As$_2$Be$_4$PRb in C2/m, #12; SevenNet-0 (machine-learned potential) (remark: without LO-TO splitting); top zone-centre optical mode 539 cm^-1
AlP$_2$Sb in P$\bar{4}$m2, #115, pressurized to 2 GPa; AM05; density of states N(E) averaged over approximately E$_F$ ± 0.2 eV 0.385 states/eV per atom; Fermi-surface average of v$_F$ 5.299 10⁵ m/s
ordered IrRh$_2$Al$_{1.5}$Ga$_{1.5}$ in Pmmm, #47, +2.4% strain along the [100] axis, no transverse cell relaxation; r2SCAN+SOC (remark: doubtful: the average over energy may be far from the value at the Fermi level itself, and can even change the other way); density of states N(E) averaged over approximately E$_F$ ± 0.4 eV 0.335 states/eV per atom
beryllium magnesium sulfide (BeMg$_3$S$_4$) in P$\bar{4}$3m, #215; HSE06; conduction-band effective mass 0.31 m_e
NaLiZnO2 in P3m1, -3.6% uniaxial strain along [0001]; LDA; conduction-band effective mass 0.29 m_e
CaCoNiGa2 in P42/mmc; MACE-MPA-0 (machine-learned potential); C$_{44}$ 29.58 GPa; Poisson's ratio ν$_H$ in the Hill approximation 0.315; aggregate compressional wave velocity V$_P$ 4.341 km/s; transverse sound velocity v$_t$ of the polycrystalline aggregate 2.257 km/s; elastic Debye temperature θ$_D$ 291.7 K
intermetallic RhLiZnGa in Pm, #6; r2SCAN; a 4.936 angstrom; lattice parameter b 4.203 angstrom; c lattice constant 5.318 angstrom; density ρ 7.426 g/cm3; average nearest-neighbor distance ⟨d$_{NN}$⟩ 2.476 angstrom; conventional unit-cell parameter β 96.84 deg
tin mercury sulfide (SnHgS$_2$) in P3m1, #156; r2SCAN; atomic volume 28.0 A^3/atom
TaNbN2 in P-3m1; LAK; density of states N(E) averaged over approximately E$_F$ ± 0.4 eV 0.252 states/eV per atom
zinc tungsten oxide (ZnWO$_4$) in P2/c, #13; r2SCAN; atomic volume 11.0 A^3/atom; vs expt.: volume = 11.07 Å³/atom (293 K, diffraction)
intermetallic Ni$_3$PtCu$_4$ in P2/m, #10; PBEsol+DMFT; largest long-lived d-shell local moment in the paramagnetic state 0.373 μB; maximum short-time (τ = 0) d-shell moment 1.024 μB; ratio of the quasiparticle effective mass to the band mass 1.934
cadmium manganese oxide (CdMnO$_3$) in I4/mcm, #140; r2SCAN (remark: not the ground state; doubtful: the gap is so narrow that the bands may be crossed or inverted); calculated VBM–CBM gap 0.10 eV
iridium platinum silver oxide (IrPt$_2$AgO$_6$) in R3, #146; MN12-SX; calculated lowest direct bandgap 0.956 eV
ordered Ta$_2$Se$_{0.25}$S$_{0.75}$ in I4mm, #107, pressurized to 12 GPa; r2SCAN+D3(BJ); extinction coefficient at 193 nm 2.487
ordered Hf$_{2.5}$Ti$_{0.5}$Rh$_4$In in P2/m, #10, -1.2% isotropic strain within the (100) plane; HISS; calculated VBM–CBM gap 0.00 eV
Lu3FeO6 in Cmc21; HSE06; largest atomic spin magnetic moment 4.056 μB; median optical excitation energy 11.23 eV